{"compound": "RuNiCuAl2", "space_group": "I4mm", "system": "-1.2% uniaxial strain along [110]", "method": "r2SCAN", "atomic volume [A^3/atom]": 12}
{"compound": "CaMgPb", "space_group": "No. 129", "system": "P = 2 GPa", "method": "r2SCAN+SOC", "density of states within about 0.2 eV of the Fermi energy [states/eV per atom]": 0.148}
{"compound": "Cu2CdSiSTeSe2", "space_group": "Cm", "method": "r2SCAN", "electron band mass [m₀]": 0.13}
{"compound": "BaTa2F6", "space_group": "P-31m", "method": "optPBE-vdW", "atomic volume [A^3/atom]": 15}
{"compound": "BaInPtZn", "space_group": "No. 160", "method": "PET-OMAD-S (machine-learned potential)", "lowest optical phonon frequency at Γ (imaginary shown as negative) [cm-1]": 58.21}
{"compound": "CaPPt", "space_group": "No. 194", "method": "HSE03", "calculated E_gap [eV]": 0.0}
{"compound": "MgRhTiTl", "space_group": "No. 216", "method": "LDA", "formation energy [eV/atom]": -0.2}
{"compound": "HfNiZn2", "space_group": "F-43m", "system": "on the lattice of HfPdZn2", "method": "PBEsol", "remark": "doubtful: differences from other cells or methods may come from unequal k-meshes, smearings or other settings", "lowest optical phonon frequency at Γ (imaginary shown as negative) [cm-1]": 107.8}
{"compound": "Ba2BiLaO6", "space_group": "No. 12", "method": "MGGAC", "calculated E_gap [eV]": 3.3, "expt.": "optical gap 1.77 eV (monoclinic double perovskite, powder, diffuse reflectance)"}
{"compound": "MgScGaO4", "space_group": "Imma", "method": "r2SCAN", "remark": "doubtful", "harmonic mean of the directional hole effective masses [m₀]": 1.129}
{"compound": "BaNiP2V", "space_group": "No. 119", "method": "SevenNet-0 (machine-learned potential)", "lowest optical phonon frequency at Γ (imaginary shown as negative) [cm-1]": 82.30}
{"compound": "Te3TlV", "space_group": "No. 20", "method": "HSE06", "atomic volume [A^3/atom]": 30}
{"compound": "STe", "space_group": "No. 1", "system": "biaxially strained by -3% in the (001) plane, cell otherwise fixed", "method": "optPBE-vdW", "strain energy Es [meV atom⁻¹]": 5.908, "mean biaxial stress (tension positive) [GPa]": -1.090}
{"compound": "H3NiZn", "space_group": "No. 221", "method": "MS1", "atomic volume [A^3/atom]": 7}
{"compound": "MgTiRhAl", "space_group": "F-43m", "method": "PET-OMAD-S (machine-learned potential)", "remark": "without LO-TO splitting", "highest optical phonon frequency at Γ [cm-1]": 357}
{"compound": "Pb2TiSnO6", "space_group": "P4mm", "method": "r2SCAN", "formation energy [eV/atom]": -2.0}
{"compound": "IrNi3Y2", "space_group": "No. 166", "system": "with the lattice vectors of Sc2IrNi3", "method": "SOGGA11", "density of states within about 0.2 eV of the Fermi energy [states/eV per atom]": 0.906}
{"compound": "TaAg2Cu3", "space_group": "P4mm", "system": "at 4 GPa", "method": "PET-MAD-S 1.6 (machine-learned potential)", "remark": "without LO-TO splitting", "highest optical phonon frequency at Γ [cm-1]": 231}
{"compound": "Sr2PtPd", "space_group": "Fm-3m", "method": "PBEsol", "atomic volume [A^3/atom]": 24}
{"compound": "S2Se2TiZr", "space_group": "No. 164", "system": "P = 6 GPa", "method": "LDA+SOC", "density of states within about 0.2 eV of the Fermi energy [states/eV per atom]": 0.233}
{"compound": "HfMoSi2C4", "space_group": "P3m1", "method": "r2SCAN-L", "atomic volume [A^3/atom]": 12}
{"compound": "SC16 gallium arsenide", "system": "+3% strain along the [001] axis, no transverse cell relaxation", "method": "r2SCAN", "remark": "without LO-TO splitting", "highest optical phonon frequency at Γ [cm-1]": 249, "expt.": "unstrained GaAs (F-43m): highest zone-centre phonon 269 cm⁻¹ (far-infrared ellipsometry)"}
{"compound": "AlFeHfIr", "space_group": "No. 216", "method": "MACE-MPA-0 (machine-learned potential)", "compression modulus [GPa]": 181}
{"compound": "MgO8Zn7", "space_group": "No. 156", "system": "biaxially strained by +3% in the (0001) plane, cell otherwise fixed", "method": "PBEsol", "remark": "doubtful", "low-frequency dielectric constant": 11}